DFT results

crystal; symmetry; system; observed; method; remark; result
ordered K0.5Li0.5MnO2; Pmm2; -; -; PBE; -; maximum atom-resolved spin moment 3.601 μ_B
rock-salt PaC; -; -; -; r2SCAN; -; average volume per atom 16 Å3/atom
gallium aluminum arsenide (Ga2AlAs3); P3m1; -; -; LDA; -; "c33 151.0 GPa; c44 38.76 GPa"
ordered BiSbS1.5Te1.5; Cm; -2% biaxial strain in the (010) plane; -; PBE+D3(BJ); -; "maximum first-shell bond length around antimony 2.737 angstrom; out-of-plane strain normal to (010) 1.291 %"
Hg2Zn2S3Se; P3m1; -; -; GW (G0W0 from PBE); -; calculated smallest direct gap 0.714 eV
strontium hafnium phosphide (SrHfP2); R-3m; -; -; PBEsol; -; E_form -1.2 eV/atom
Cd6S5Se; P3m1; -; -; r2SCAN; -; E_form -0.8 eV/atom
wurtzite BN; -; +1% uniaxial strain along [0001]; "unstrained BN (w-BN, P63mc): a = 2.55, c = 4.213 Å (298 K, X-ray structural analysis); unstrained BN (wurtzite, P63mc): density = 3.48 g/cm³ (300 K)"; PBEsol; -; "a 2.541 angstrom; unit-cell parameter c 4.247 angstrom; crystal density 3.470 g/cm3; mean nearest-neighbor separation 1.561 angstrom; minimum first-shell distance around N 1.561 angstrom; maximum first-shell bond length around nitrogen 1.590 angstrom"
Zn3STe2; P-3m1; -; -; PET-OMAD-S (machine-learned potential); -; lowest Γ-point phonon frequency excluding acoustic modes (imaginary reported as negative) -56.98 cm-1
titanium platinum silicide (TiPtSi); F-43m; -; -; GW (G0W0 from PBE); -; calculated E_gap 1.3 eV
Cs2NaLuCl6 double perovskite; Fm-3m; -; -; PBE; -; "lowest Γ-point phonon frequency excluding acoustic modes (imaginary reported as negative) 20.97 cm-1; mean high-frequency relative permittivity 2.712; static refractive index n(0) averaged over directions 1.647; refractive index difference ne − no 0.000"
cobalt nickel silicide (Co2NiSi6); P-3m1; -2.4% uniaxial strain along [0001]; -; PBE; -; average volume per atom 13 Å3/atom
aluminum nitride (AlN); P6_3/mmc; -; AlN (hexagonal, P63mc): formation enthalpy = -75.6 kcal/mol (298 K); LDA; -; E_form -1.4 eV/atom
Zn4GeSiO8; I-4; +3% uniaxial strain along [100]; -; PBEsol; -; effective mass of electrons 0.29 m₀
ordered Ba0.25Sr0.75SiN2; Cm; -1.5% biaxial strain in the (001) plane; -; HSE06@PBE; -; calculated smallest direct gap 4.106 eV
intermetallic BaZrIn3Sn3; P4mm; -; -; PBEsol; doubtful: it includes the strain energy of another functional's geometry; E_form -0.3 eV/atom
wurtzite GaAs; P63mc; +1.5% uniaxial strain along [0001]; unstrained GaAs (F-43m): volume = 22.59 Å³/atom (diffraction); MACE-MPA-0+D3(BJ) (machine-learned potential); -; average volume per atom 23 Å3/atom
gamma-TeO2; P212121; +1.6% uniaxial strain along [100]; -; PET-OMAD-S+D3(BJ) (machine-learned potential); doubtful: it relaxed to a cell whose proportions differ from the given one's by over 8%; "E(ε) − E(0) 2.371 meV per atom; axial stress under uniaxial loading (tensile positive) 3.435 GPa"
SnAsSe3; -; sheet, +4.8% uniaxial strain in its plane, at right angles to a shortest lattice vector; -; SevenNet-l3i5 (machine-learned potential); -; "E(ε) − E(0) 2.890 meV per atom; uniaxial stress as force per unit width (positive for tension) 0.270 N/m"
GeSi3C4; P3m1; -1.5% biaxial strain in the (0001) plane, other dimensions held; -; PBEsol; without LO-TO splitting; highest phonon wavenumber at q = 0 (without LO–TO splitting) 919 cm-1
NbMoSe2S2; P3m1; P3m1 order with 20% unlike pairs; -; LDA; -; E_form -1.0 eV/atom
manganese boride (MnB4); Immm; no spin; -; LDA; doubtful: it includes the strain energy of another functional's geometry; energy relative to the FM-initialized state 16.56 meV per Mn atom
ordered In0.5Ga0.5N; P3m1; -; -; LDA; -; average volume per atom 13 Å3/atom
hafnium vanadium carbide (HfV4C3); P6_3/mmc; -; -; PET-MAD-S 1.6 (machine-learned potential); -; lowest Γ-point phonon frequency excluding acoustic modes (imaginary reported as negative) 10.20 cm-1